{"compound": "anti-K2NiF4-type Ca4P2O", "system": "under biaxial strain of +2.25% in the (110) plane", "method": "LDA", "V/N [Å3/atom]": 21.1}
{"compound": "SrGa2ZrO6", "space_group": "R32", "method": "PBEsol", "V/N [Å3/atom]": 11.1}
{"compound": "WMo2", "space_group": "Fmmm", "system": "under biaxial strain of +0.75% in the (001) plane", "method": "SevenNet-l3i5 (machine-learned potential)", "V/N [Å3/atom]": 16.1}
{"compound": "WCo7", "space_group": "Pmm2", "method": "PBE", "V/N [Å3/atom]": 11.4}
{"compound": "TiMoCoAl", "space_group": "Pmmm", "method": "WC", "V/N [Å3/atom]": 13.7}
{"compound": "ordered CuS0.5Se0.5", "space_group": "P4mm", "method": "rev-vdW-DF2", "remark": "doubtful", "V/N [Å3/atom]": 17.9}
{"compound": "TiNiGe2Si2", "space_group": "C2", "system": "P = 5 GPa", "method": "r2SCAN", "V/N [Å3/atom]": 13.7}
{"compound": "fluorite ruthenium dioxide", "system": "P = 6 GPa", "method": "PBEsol", "V/N [Å3/atom]": 8.9, "experimental value": "RuO2 (P42/mnm) at ambient pressure: volume 10.46 Å³/atom (diffraction)"}
{"compound": "Ca2TiGeN4", "space_group": "I-4", "system": "under biaxial strain of -2% in the (001) plane", "method": "PET-OMat-S+D3(BJ) (machine-learned potential)", "V/N [Å3/atom]": 13.9}
{"compound": "HfSiC2", "space_group": "P3m1", "method": "PET-OMat-S (machine-learned potential)", "V/N [Å3/atom]": 13.3}
{"compound": "TaNbSe5", "space_group": "I4mm", "method": "MACE-MPA-0 (machine-learned potential)", "V/N [Å3/atom]": 40.5}
{"compound": "PbSi4C5", "space_group": "I-4m2", "method": "PET-MAD-S 1.6+D3(BJ) (machine-learned potential)", "V/N [Å3/atom]": 11.6}
{"compound": "B1 lead telluride", "method": "GFN1-xTB (tight binding)", "V/N [Å3/atom]": 30.1, "experimental value": "volume 33.60 Å³/atom (diffraction)"}
{"compound": "TiMo", "space_group": "Cmmm", "system": "ε_[010] = -0.8%, uniaxial", "method": "SevenNet-l3i5 (machine-learned potential)", "V/N [Å3/atom]": 16.1}
{"compound": "rocksalt strontium oxide", "method": "PBE+D3", "V/N [Å3/atom]": 17.2, "experimental value": "volume 14.99 Å³/atom (diffraction)"}
{"compound": "Cs2AgAlH6", "space_group": "Fm-3m", "method": "SevenNet-l3i5 (machine-learned potential)", "V/N [Å3/atom]": 15.6}
{"compound": "ordered CdS0.2Se0.8", "space_group": "Immm", "method": "PET-MAD-S 1.6 (machine-learned potential)", "V/N [Å3/atom]": 22.4}
{"compound": "ordered Ge0.25Sn0.75", "space_group": "P-4m2", "method": "PBE", "V/N [Å3/atom]": 33.3}
{"compound": "SnGe2SiO8", "space_group": "Imm2", "method": "r2SCAN", "V/N [Å3/atom]": 9.6}
{"compound": "anatase-type SnO2", "space_group": "I41/amd", "method": "PW91", "V/N [Å3/atom]": 14.8, "experimental value": "SnO2 (P42/mnm): volume 11.92 Å³/atom (diffraction)"}
{"compound": "CrCuInAl", "space_group": "P4mm", "method": "PBE", "remark": "not the ground state", "V/N [Å3/atom]": 15.6}
{"compound": "ZrSi3C2Ge2", "space_group": "R3m", "system": "at 2.5 GPa", "method": "PET-OMAD-S (machine-learned potential)", "V/N [Å3/atom]": 14.6}
{"compound": "Hf2Zr4CS5", "space_group": "P3m1", "method": "SevenNet-0 (machine-learned potential)", "remark": "doubtful: it relaxed to a cell whose proportions differ from the given one's by over 8%", "V/N [Å3/atom]": 16.9}
{"compound": "IrPtGe2", "space_group": "Pmn21", "system": "under biaxial strain of +1.6% in the (001) plane", "method": "PBEsol", "V/N [Å3/atom]": 15.9}
{"compound": "CuAu-I-type GaSb0.5As0.5", "system": "under biaxial strain of +2.25% in the (100) plane", "method": "PBEsol", "V/N [Å3/atom]": 26.6}
{"compound": "Ti3NbCo8", "space_group": "R3m", "method": "PBEsol", "V/N [Å3/atom]": 11.8}
{"compound": "Na2H2BiI", "space_group": "Pm", "method": "PBE", "V/N [Å3/atom]": 25.1}
{"compound": "Ag2ZnIn2S5", "space_group": "P3m1", "system": "under biaxial strain of +1.5% in the (0001) plane", "method": "PBE+D3(BJ)", "V/N [Å3/atom]": 24.7}
{"compound": "zincblende aluminum arsenide", "space_group": "F-43m", "method": "PBEsol+D3", "V/N [Å3/atom]": 22.6, "experimental value": "volume 22.67 Å³/atom (diffraction)"}
{"compound": "Mn3FeNi12", "space_group": "P4/mmm", "method": "LDA", "V/N [Å3/atom]": 10.3}
{"compound": "Si7C", "space_group": "P-43m", "system": "ε_[001] = +3%, uniaxial", "method": "PET-OMAD-S (machine-learned potential)", "V/N [Å3/atom]": 17.4}
{"compound": "ordered Cd0.5Hg0.5Te", "space_group": "P3m1", "system": "ordered, space group P3m1, 12% unlike pairs", "method": "PET-MAD-S 1.6 (machine-learned potential)", "V/N [Å3/atom]": 35.4}